Cs2Ba3(P2O7)2 (P212121): theory against experiment

Volume: calculated: DFT-PBE 18.44 Å³/atom; PBE0 17.99 Å³/atom; optB88-vdW 17.65 Å³/atom; rVV10 17.81 Å³/atom; DFT-PBEsol 17.48 Å³/atom; AM05 17.96 Å³/atom; MS2 17.78 Å³/atom; r2SCAN+D4 17.54 Å³/atom; DFT-HSE06 17.97 Å³/atom; revPBE+D3 18.11 Å³/atom; LAK 17.85 Å³/atom; DFT (LDA) 16.62 Å³/atom; DFT-r2SCAN 17.77 Å³/atom; optB86b-vdW 17.54 Å³/atom | expt.: 17.60 Å³/atom (296 K, diffraction)